Computed values

DFT (LDA) predicts that Mg4SSe2Te (space group Amm2) has a static dielectric constant of 7.4.

DFT-PBEsol gives monoclinic K$_{2}$ClBr (space group No. 12) ([100]–[010] shear strain: +4.5%) a static dielectric constant of 5.6.

Measurements on unstrained ZnS (F-43m) find a static permittivity of 8.9 (300 K, oscillator fit to infrared reflectivity). DFT-PBE gives zinc-blende ZnS (space group No. 216) (uniaxial [110] strain of -2.4%) a static dielectric constant of 9.3.

DFT-PBE gives TiSiC2 (space group P63mc) (-1.6% biaxial strain in the (11-20) plane) (remark: doubtful) a static dielectric constant of 19.0.

DFT-PBEsol predicts that Ga2AlAs3 (space group Imm2) (remark: doubtful) has a static dielectric constant of 14.5.

Experimentally, unstrained LiF (Fm-3m) has a static permittivity of 9.27 (298 K, static field). DFT-PBE predicts that LiF (space group Fm-3m) (+1% biaxial strain in the (001) plane, other dimensions held) has a static dielectric constant of 11.9.

As measured, unstrained GaN (wurtzite, P63mc) has a static permittivity of 9. DFT-PBEsol predicts that wurtzite gallium nitride ((0001)-plane biaxial strain: -0.75%) has a static dielectric constant of 10.2.

In the lab, LaAlO3 (perovskite, R-3c) at ambient pressure shows a static permittivity of 23. DFT-PBEsol predicts that rhombohedral LaAlO3 (space group R-3c) (at 3 GPa) has a static dielectric constant of 25.3.

DFT (LDA) gives GaAl4As5 (space group Imm2) (-0.5% uniaxial strain along [001]) a static dielectric constant of 12.1.

DFT-PBE predicts that rhombohedral K$_{2}$CdSe$_{2}$O$_{6}$ (space group No. 166) (+1% (0001) biaxial strain, out-of-plane dimension fixed) has a static dielectric constant of 12.5.

DFT-PBEsol gives Ge3Si3N8 (space group C2) (+0.8% uniaxial strain along [001]) a static dielectric constant of 10.7.

Measurements on Ti0.5Si0.5O2 (alloy) find a static permittivity of 23 (sol-gel film calcined at 600 C, 0.5 kHz to 13 MHz, approximate). DFT-PBEsol gives orthorhombic titanium orthosilicate (TiSiO$_{4}$) (space group No. 65) (remark: doubtful) a static dielectric constant of 105.1.